Crystal & Space group & Method & Remark & Cell volume per atom [Å³ per atom] & lab value \\
\hline
HgCr2S4 & Fd-3m & rev-vdW-DF2 & - & 19 & - \\
LaB$_6$ (lanthanum hexaboride) & Pm-3m & GGA-PBEsol & - & 10 & volume = 10.26 Å³/atom (diffraction) \\
dolerophanite (copper oxysulfate) & - & PET-OMATPES (a learned potential that was trained on r²SCAN), at its own relaxed structure and not DFT's & - & 12 & volume = 11.94 Å³/atom (diffraction) \\
CdI2-type tin diselenide & - & r²SCAN+D3 & - & 26 & volume = 25.74 Å³/atom (diffraction) \\
β-SrCN2 & R-3m & optB88-vdW & - & 17 & volume = 17.12 Å³/atom (293 K, diffraction) \\
rocksalt thulium arsenide & - & vdW-DF3-opt2 & - & 23 & volume = 23.28 Å³/atom (diffraction) \\
YB$_4$ (yttrium tetraboride) & P4/mbm & HSEsol & - & 10 & volume = 10.16 Å³/atom (diffraction) \\
wurtzite gallium nitride & - & BEEF-vdW & - & 12 & volume = 11.52 Å³/atom (diffraction) \\
Ba4Ag3Ge20 & Pm-3n & RPBE & - & 26 & volume = 23.59 Å³/atom (diffraction) \\
rocksalt barium sulfide & - & revTPSS & - & 33 & volume = 32.58 Å³/atom (diffraction) \\
stannite copper zinc germanium selenide & I-42m & revPBE+D3 & - & 21 & volume = 21.73 Å³/atom (diffraction) \\
alpha-cobalt(II) iodide & P-3m1 & revPBE+D3 & D3 may have made this false & 27 & - \\